## trigonal NbV5 (P-3m1)
OFR2 results
calculated VBM–CBM gap: 0.00 eV

## orthorhombic chromium monoboride
HSE12s results
calculated VBM–CBM gap: 0.00 eV
expt.: band gap = 0 eV (orthorhombic, Bf type, metallic, no gap)

## orthorhombic Lu4PdPtN4 (Cmmm)
HSE06 hybrid DFT results
calculated VBM–CBM gap: 0.00 eV

## rhombohedral MnRu2Ga (R-3m), +1.5% biaxial strain in the (10-10) plane
HSE12s results
calculated VBM–CBM gap: 0.00 eV

## monoclinic LaYTa2O8 (P2)
mBEEF results
calculated VBM–CBM gap: 4.43 eV

## orthorhombic Ga2AlN2P (Imm2), +1% biaxial strain in the (010) plane, other dimensions held
LDA (VWN) results
remark: doubtful: the gap is so narrow that the bands may be crossed or inverted
calculated VBM–CBM gap: 0.10 eV

## brookite TiO2 (Pbca)
B3LYP results
calculated VBM–CBM gap: 4.13 eV
expt.: band gap = 3.0 eV (brookite)

## orthorhombic C2N2S2Se (Pnma), at 1 GPa
r2SCAN+D3(BJ) results
calculated VBM–CBM gap: 2.26 eV

## SrSbO3 (C2/m)
HSE06 hybrid DFT results
calculated VBM–CBM gap: 1.89 eV

## Ga8TeSe4S3 (P3m1), at 2 GPa
HSE06+D3 results
calculated VBM–CBM gap: 1.01 eV

## hexagonal MoClI3 (P63mc), on the lattice of HfClI3
HSE06+D3 results
calculated VBM–CBM gap: 2.03 eV

## monoclinic C3H6N2S (P21/c)
HSE06+D3(BJ) results
remark: doubtful: the cells may differ in a second way, such as a distortion that only some of them made, so their differences needn't come from the stated change
calculated VBM–CBM gap: 4.94 eV

## monoclinic Cu2ZnGeS3Te (Cm)
HSE06 hybrid DFT results
calculated VBM–CBM gap: 1.18 eV

## monoclinic Sr5Te4Se (C2/m)
HSE03 results
calculated VBM–CBM gap: 2.30 eV

## orthorhombic Ge3O4 (Pbam)
HSE06 hybrid DFT results
calculated VBM–CBM gap: 2.33 eV

## CuAg2NbS3Te (Cm), Cm order with 67% unlike pairs
DFT (PBEsol) results
calculated VBM–CBM gap: 1.29 eV

## orthorhombic Zr2TiV6Mn3 (Immm), -1% uniaxial strain along [001]
HSE06 hybrid DFT results
calculated VBM–CBM gap: 0.00 eV

## tetragonal Pb2B2SiO7 (P-421m), on the lattice of Ca2B2SiO7
vdW-DF3-opt2 results
calculated VBM–CBM gap: 3.29 eV

## monoclinic AgCrP2S6 (silver chromium thiophosphate) (P2/c), -2.4% uniaxial strain along [001]
HSE12s results
remark: not the ground state
calculated VBM–CBM gap: 2.23 eV
expt.: unstrained AgCrP2S6 (P2/c): optical gap = 1.32 eV (300 K, absorption onset from transmission and reflection)

## orthorhombic Nb3PbC (Cmcm), on the lattice of Nb3SnC
DFT-LDA results
calculated VBM–CBM gap: 0.00 eV

## cubic antiperovskite Ca3GeO, +1% biaxial strain in the (001) plane
HSE12s results
calculated VBM–CBM gap: 0.42 eV
expt.: unstrained Ca3GeO (Imma): band gap = 0.8 eV (powder, diffuse reflectance)

## hexagonal CaHgAs (P63mc), on the lattice of CaAuAs
HSE06 hybrid DFT results
calculated VBM–CBM gap: 0.00 eV

## monoclinic C10H10Cl4N2Pt (C2/m), at 2 GPa
WC results
calculated VBM–CBM gap: 0.85 eV

## As7PS12 (Pm)
rev-vdW-DF2 results
calculated VBM–CBM gap: 1.01 eV